MoSSe, two-dimensional (2D) nanosheet / DFT-PBEsol (remark: without LO-TO splitting) / maximum zone-center phonon frequency (no LO-TO splitting): 443 cm^-1
AuTe₂Y (P3m1, no. 156) / PET-OMat-S (machine-learned potential) (remark: doubtful: it relaxed to a cell whose proportions differ from the given one's by over 8%; without LO-TO splitting) / maximum zone-center phonon frequency (no LO-TO splitting): 221 cm^-1
wurtzite CuI (P63mc), +1.6% uniaxial strain along [0001], other dimensions held / DFT-PBE (remark: without LO-TO splitting) / maximum zone-center phonon frequency (no LO-TO splitting): 128 cm^-1; vs expt.: unstrained CuI (F-43m): highest zone-centre phonon = 133 cm⁻¹ (single crystal, 80 K, Raman)
HfN (Fm-3m), on the lattice of NbN / DFT-PBEsol (remark: without LO-TO splitting) / maximum zone-center phonon frequency (no LO-TO splitting): 605 cm^-1
zinc blende InP, biaxially strained by +2.4% in the (001) plane, cell otherwise fixed / SevenNet-l3i5+D3(BJ) (machine-learned potential) (remark: without LO-TO splitting) / maximum zone-center phonon frequency (no LO-TO splitting): 328 cm^-1; vs expt.: unstrained InP (zinc blende, F-43m): highest zone-centre phonon = 302 cm⁻¹ (confocal micro-Raman)
YbSe (Fm-3m), on the lattice of YbS / DFT-PBE (remark: without LO-TO splitting) / maximum zone-center phonon frequency (no LO-TO splitting): 164 cm^-1
HfS₅SeZr₂ (P3m1, no. 156) / PET-OMat-S+D3(BJ) (machine-learned potential) (remark: without LO-TO splitting) / maximum zone-center phonon frequency (no LO-TO splitting): 346 cm^-1
matlockite-type SrFBr (P4/nmm) / DFT-PBE (remark: without LO-TO splitting) / maximum zone-center phonon frequency (no LO-TO splitting): 277 cm^-1
SnS2 (P42/mnm) / DFT-PBEsol (remark: without LO-TO splitting) / maximum zone-center phonon frequency (no LO-TO splitting): 360 cm^-1; vs expt.: SnS2 (P-3m1): highest zone-centre phonon = 339 cm⁻¹ (single crystal, room-temperature far-infrared reflectivity)
Ba₇CaO₂₄Sn₈ (Pm-3m, no. 221) / SevenNet-l3i5+D3(BJ) (machine-learned potential) (remark: without LO-TO splitting) / maximum zone-center phonon frequency (no LO-TO splitting): 740 cm^-1
Cd2SSe (P-4m2), -2% uniaxial strain along [100] / DFT-PBE (remark: without LO-TO splitting) / maximum zone-center phonon frequency (no LO-TO splitting): 241 cm^-1
Co₃Mn (Pmmm, no. 47) / MACE-MPA-0 (machine-learned potential) (remark: without LO-TO splitting) / maximum zone-center phonon frequency (no LO-TO splitting): 194 cm^-1
GeS (R3m, no. 160), biaxially strained by -4.5% in the (0001) plane, cell otherwise fixed / DFT-PBEsol (remark: doubtful; without LO-TO splitting) / maximum zone-center phonon frequency (no LO-TO splitting): 123 cm^-1
Sc₂Te₃, two-dimensional (2D) nanosheet, +2% uniaxial strain along the shortest lattice vector / DFT-PBE (remark: without LO-TO splitting) / maximum zone-center phonon frequency (no LO-TO splitting): 239 cm^-1
ordered Ge₀.₃₇₅Si₀.₆₂₅ (P3m1, no. 156), -1.5% equibiaxial strain in (0001) / GFN1-xTB (tight binding) (remark: without LO-TO splitting) / maximum zone-center phonon frequency (no LO-TO splitting): 460 cm^-1
CuAu-type CuInSe₂, biaxially strained by +2% in the (001) plane, cell otherwise fixed / DFT-r2SCAN (remark: without LO-TO splitting) / maximum zone-center phonon frequency (no LO-TO splitting): 195 cm^-1; vs expt.: unstrained CuInSe2 (I-42d): highest zone-centre phonon = 212 cm⁻¹ (unpolarised far-infrared reflectivity)
rutile O₂Sn (P4₂/mnm, no. 136), +3.6% [001]/[100] shear strain / DFT-PBEsol (remark: without LO-TO splitting) / maximum zone-center phonon frequency (no LO-TO splitting): 733 cm^-1; vs expt.: unstrained O2Sn (rutile, P42/mnm): highest zone-centre phonon = 782 cm⁻¹ (single crystal, B2g, Raman active)
Cl₄InNa (R-3m, no. 166) / PET-MAD-S 1.6 (machine-learned potential) (remark: without LO-TO splitting) / maximum zone-center phonon frequency (no LO-TO splitting): 323 cm^-1
AlGaInSb₃ (P3m1, no. 156) / DFT-PBEsol (remark: without LO-TO splitting) / maximum zone-center phonon frequency (no LO-TO splitting): 313 cm^-1
BaBr₃Cs (Pnma, no. 62) / PET-OMat-S (machine-learned potential) (remark: without LO-TO splitting) / maximum zone-center phonon frequency (no LO-TO splitting): 130 cm^-1
BaO₃Ta (Pm-3m, no. 221), -1.5% equibiaxial strain in (111) / DFT-PBE (remark: without LO-TO splitting) / maximum zone-center phonon frequency (no LO-TO splitting): 568 cm^-1
ordered GaTe₀.₅Se₀.₅ (R3m, no. 160) / PBEsol+D3 (remark: without LO-TO splitting) / maximum zone-center phonon frequency (no LO-TO splitting): 300 cm^-1
TaAs (I41md), -3% biaxial strain in the (110) plane / DFT-PBEsol (remark: without LO-TO splitting) / maximum zone-center phonon frequency (no LO-TO splitting): 297 cm^-1; vs expt.: TaAs (I41md): highest zone-centre phonon = 261 cm⁻¹ (at room temperature, by polarised Raman scattering, on a single crystal)
InY2AlN4 (P-4m2) / DFT-PBEsol (remark: without LO-TO splitting) / maximum zone-center phonon frequency (no LO-TO splitting): 642 cm^-1
rock salt GaN / GFN1-xTB (tight binding) (remark: without LO-TO splitting) / maximum zone-center phonon frequency (no LO-TO splitting): 93 cm^-1; vs expt.: GaN (F-43m): highest zone-centre phonon = 552 cm⁻¹
hexagonal CdTe / PET-OMAD-S (machine-learned potential) (remark: without LO-TO splitting) / maximum zone-center phonon frequency (no LO-TO splitting): 144 cm^-1; vs expt.: CdTe (F-43m): highest zone-centre phonon = 141 cm⁻¹ (Raman scattering)
WTeSe, sheet / DFT-r2SCAN (remark: without LO-TO splitting) / maximum zone-center phonon frequency (no LO-TO splitting): 283 cm^-1
K₄P₂Zn (R-3m, no. 166), biaxially strained by +1% in the (0001) plane, cell otherwise fixed / DFT-PBEsol (remark: without LO-TO splitting) / maximum zone-center phonon frequency (no LO-TO splitting): 412 cm^-1; vs expt.: unstrained K4P2Zn (R-3m): highest zone-centre phonon = 415 cm⁻¹ (powder, far-infrared absorption)
Ga3AlAs4 (P-4m2), -1% biaxial strain in the (001) plane / GFN1-xTB (tight binding) (remark: without LO-TO splitting) / maximum zone-center phonon frequency (no LO-TO splitting): 344 cm^-1
ordered Mg₀.₇₅Cd₀.₂₅F₂ (Pmmm, no. 47), lattice parameters set to Mg₃ZnF₈ values / SevenNet-l3i5+D3(BJ) (machine-learned potential) (remark: without LO-TO splitting) / maximum zone-center phonon frequency (no LO-TO splitting): 699 cm^-1
BaO₆SrTi₂ (Fm-3m, no. 225), under uniaxial strain of +3% in the [111] direction / rigid-ion Morse (force field) (remark: without LO-TO splitting) / maximum zone-center phonon frequency (no LO-TO splitting): 789 cm^-1
NiPt₃Si₄ (Pm, no. 6) / SevenNet-0 (machine-learned potential) (remark: without LO-TO splitting) / maximum zone-center phonon frequency (no LO-TO splitting): 359 cm^-1